Computed values

[r2SCAN meta-GGA] In3PAs2 (I-4m2) (remark: without LO-TO splitting): highest phonon wavenumber at q = 0 (without LO–TO splitting) = 303 1/cm
[DFT-LDA] Li2ClI (I-42d): average volume per atom = 24.7 A^3/atom
[HSE12s] InZn2 (R-3m): average volume per atom = 21.7 A^3/atom
[PET-OMat-S (machine-learned potential)] BaSnTe (P-6m2): lowest optical-branch frequency at the BZ center (negative for an imaginary mode) = 42.77 1/cm
[DFT (PBEsol)] Ti2CdN (Cmcm), cell parameters taken from Zr2CdN: electronic DOS in a window of about ±0.2 eV centered on the Fermi energy = 0.758 states/eV per atom
[PBE0] Cs2ThBr5I (I4mm), uniaxial ε_[100] = +1.6%, ε_⊥ = 0: theoretical VBM–CBM gap = 5.60 eV
[PET-OMat-S+D3(BJ) (machine-learned potential)] Li6PN (P-3m1), (2+2) SL: ΔH_f = -0.60 eV per atom
[r²SCANh] Cu2CdTiS2Se2 (Fmm2), cell parameters taken from Cu2ZnTiS2Se2: theoretical VBM–CBM gap = 1.44 eV
[r2SCAN meta-GGA] NiCu3Ag2 (P-3m1), +2% uniaxial strain along [0001], other dimensions held (remark: without LO-TO splitting): highest phonon wavenumber at q = 0 (without LO–TO splitting) = 254 1/cm
[r²SCAN+D3(BJ)-ATM] Li3NbO4 (trilithium niobate) (I4/mmm), ε_biax = +1.5% in the (110) plane, all other strains zero: lowest optical-branch frequency at the BZ center (negative for an imaginary mode) = -155.5 1/cm, ⟨ε_∞⟩ = 4.500, isotropically averaged refractive index n(λ → ∞) = 2.121
[DFT (PBEsol)] Pb3Sn2Se4Te (R3m), [0001]–[1-100] shear strain: +6.75% (remark: without LO-TO splitting): highest phonon wavenumber at q = 0 (without LO–TO splitting) = 162 1/cm
[r2SCAN meta-GGA] beta-beryllia, under 5 GPa (remark: without LO-TO splitting): highest phonon wavenumber at q = 0 (without LO–TO splitting) = 1006 1/cm; vs measured: BeO (bromellite, P63mc) at ambient pressure: highest zone-centre phonon 1097 cm⁻¹ (Raman)
[SCAN+rVV10] Cu3Au-type Pt3In, +1.5% [111] uniaxial strain: average volume per atom = 15.7 A^3/atom; vs measured: unstrained Pt3In (Pm-3m): volume 15.86 Å³/atom (diffraction)
[PET-OMat-S+D3(BJ) (machine-learned potential)] InAl4N5 (R-3m), (0001) plane strained biaxially by +1.6%: average volume per atom = 9.3 A^3/atom
[r²SCAN+D3(BJ)-ATM] Hf2SnS4Se2 (P-3m1), +5.4% shear strain between [0001] and [1-100]: theoretical VBM–CBM gap = 0.81 eV
[HSE12+SOC] Ti2V2CN3 (Imm2) (remark: doubtful: the cells may be in different spin or electronic states, so their differences needn't come from the stated change): electronic DOS in a window of about ±0.2 eV centered on the Fermi energy = 0.252 states/eV per atom
[DFT (PBEsol)] Ge2SSe (I41/amd): average volume per atom = 20.3 A^3/atom
[DFT (PBEsol)] NaCaLaH6 (P3) (remark: without LO-TO splitting): highest phonon wavenumber at q = 0 (without LO–TO splitting) = 1117 1/cm
[SevenNet-0 (machine-learned potential)] BiNbO4 (Cmc21), +0.75% uniaxial strain along [010]: E_strained − E_unstrained = 0.175 meV atom⁻¹, tension-positive uniaxial stress = 0.506 GPa
[DFT (PBEsol)] Ru3PtNi2 (P3m1): average volume per atom = 12.9 A^3/atom
[SevenNet-0 (machine-learned potential)] CrTe2 (chromium ditelluride) (Pa-3): maximum zone-centre phonon frequency ω_max of the modelled cell = 185.0 1/cm
[DFT-LDA] Ti10CdIn (C2/m), -1% uniaxial strain along [100]: electronic DOS in a window of about ±0.4 eV centered on the Fermi energy = 1.390 states/eV per atom, E_strained − E_unstrained = 0.232 meV atom⁻¹, tension-positive uniaxial stress = -0.359 GPa
[r2SCAN meta-GGA] Cu3AsSe4 (P-43m), at 0.5 GPa (remark: without LO-TO splitting): highest phonon wavenumber at q = 0 (without LO–TO splitting) = 216 1/cm
[DFT (PBEsol)] CuV2Te4 (C2/m): lowest optical-branch frequency at the BZ center (negative for an imaginary mode) = 64.18 1/cm
[DFT (PBEsol)] NaLiCuPS4 (I-4), ε_biax = +1.6% in the (001) plane, all other strains zero (remark: without LO-TO splitting): highest phonon wavenumber at q = 0 (without LO–TO splitting) = 505 1/cm
[DFT (PBEsol)] AgYPd2 (P4/mmm): orientationally averaged ρλ figure of merit = 17.38 10⁻¹⁶ Ω m², basal-plane ρλ = 16.60 10⁻¹⁶ Ω m², ρλ along the c-axis = 19.18 10⁻¹⁶ Ω m², ν_VRH = 0.358
[DFT (PBEsol)] MnAl2Pd9 (P-3m1): electronic DOS in a window of about ±0.4 eV centered on the Fermi energy = 0.788 states/eV per atom, spin polarization near the Fermi level = 8.17 %, Hill shear modulus = 60.52 GPa, Young's modulus E in the Hill approximation = 163.9 GPa, maximum zone-centre phonon frequency ω_max of the modelled cell = 248.5 1/cm, highest spin moment of any atom = 3.821 Bohr magnetons
[DFT (PBEsol)] Hg4SiGe3Se4 (Cm) (remark: doubtful: the cell and its end members may not have kept one structure): mixing energy relative to HgGeSe and HgSiSe in the Pmn21 structure = 0.128 meV atom⁻¹
[MS0] BaSrAu (P2/m) (remark: doubtful): mixing energy relative to Ba2Au and Sr2Au in the P-3m1 structure = 3.490 meV atom⁻¹
[AM05] Ru2RhAl3 (P4/mmm): ΔH_f = -0.79 eV per atom
[PET-OMat-S (machine-learned potential)] Ni4N (tetranickel nitride) (Pm-3m), (001) plane strained biaxially by -2.4% (remark: without LO-TO splitting): highest phonon wavenumber at q = 0 (without LO–TO splitting) = 665 1/cm
[PBEsol+U+D4] Hg3Se2Te (P3m1): lowest optical-branch frequency at the BZ center (negative for an imaginary mode) = 16.63 1/cm